DFT results

- cadmium dolomite (CdMgC2O6), point defect Li_Mg, 1 in 4: r2SCAN net spin moment of the cell 0.998 μB, largest spin moment on one atom 0.060 μB
- Pt3Ti3Ge2Si(11-20) surface in P3m1, 4.2 Å film: PBE mean distance to the nearest neighbour 2.463 Å, distance between the film's outermost nuclei 2.511 Å, shortest distance between two atoms 2.373 Å
- TiSi3C4 in P-4m2, Hf substituting for Ti, 1 in 4: PBEsol lattice constant a 3.147 Å, lattice constant c 9.039 Å, mean distance from the doped site to its 4 nearest neighbours 2.115 Å, change in volume per atom 1.430 %
- rock salt zinc(II) oxide(001) surface, 8.5 Å film: HSE06@PBE electron affinity 4.0 eV [experimental value: ZnO (wurtzite, P63mc): electron affinity = 4.35 eV]
- ordered GaP0.2As0.8 in Cm, point defect Ge_As (site 1 of 4), 1 in 20: PBEsol (remark: doubtful) substitution energy 1.1 eV
- ordered Ge0.25Si0.75(010) surface in Imm2, 19.2 Å film, hydrogen-capped: rev-vdW-DF2 electron affinity 3.8 eV
- Zr2GeSiO8 in I-4, neutral Ge-on-Zr antisite (site 1 of 2), 24-atom cell, from the pure elements: SevenNet-0 (machine-learned potential) defect formation energy 7.1 eV
- Hf5Sc in P-62m: PBEsol energy of formation 0.0 eV per atom
- RbKH$_2$ in R$\bar{3}$m, neutral potassium-on-rubidium antisite defect, 28-atom cell, from the pure elements: PET-OMat-S (machine-learned potential) defect formation energy -0.1 eV
- TiMoN2 in P3m1, neutral N vacancy (site 2 of 4), 32-atom cell, from the pure elements: PBE defect formation energy 2.8 eV
- Nb (niobium metal) in Im-3m, (001) surface, 16.5 Å film: optB86b-vdW density of states within about 0.2 eV of the Fermi level 1.351 states/eV per atom
- Cd3ZnTeS3 in R3m: Stillinger-Weber (force field) volume 26 Å³ per atom
- TaTiSi4 in F222: PBE density of states within about 0.2 eV of the Fermi level 0.253 states/eV per atom
- CsHClF in Ima2: PBEsol computed widest gap near the Fermi level 5.154 eV, computed gap between filled and empty levels 5.154 eV
- TiSi (titanium monosilicide), thin film exposing the (001) face, about 10 Å thick: PBE density of states within about 0.2 eV of the Fermi level 0.821 states/eV per atom
- hexagonal diamond elemental tin(0001) surface, 11.6 Å film, hydrogen-capped: RPBE (remark: doubtful) work function 4.4 eV
- Ni2Co(0001) surface in P-3m1, 12.0 Å film: LDA surface energy 2.8 J/m²
- GaInAl2O6 in R3: LDA (remark: doubtful: it includes the strain energy of another functional's geometry) energy of formation -2.7 eV per atom
- MoWNb2S8 in P3m1, point defect Ta_Nb (site 1 of 2), 16.7% Ta: PBE+D3(BJ) (remark: doubtful) lattice constant c 23.94 Å
- ZnCdMgO3 in P21/m: HSE06 computed smallest direct gap 2.758 eV
- 1T-HfS2 in P-3m1, under +3% of biaxial strain in the (0001) plane: PBE+D3(BJ) lattice constant a 3.706 Å, lattice constant c 5.729 Å [experimental value: unstrained HfS2 (P-3m1): a = 3.629 Å (single crystal, 290 K, single-crystal X-ray diffraction)]
- Zr2Hf2N3 in R3m, point defect O_N (next to 3 Hf and 3 Zr), under -0.8% of biaxial strain in the (0001) plane (on the ordered crystal's own axes), 1 in 12: MACE-MPA-0 (machine-learned potential) substitution energy -1.5 eV
- SnHfSe4 in P2/m, nanosheet, 1 layer: LDA work function 6.2 eV
- Pb2Ge6S3Se5, sheet: PBEsol hole mass (harmonic mean over directions) 0.297 m_e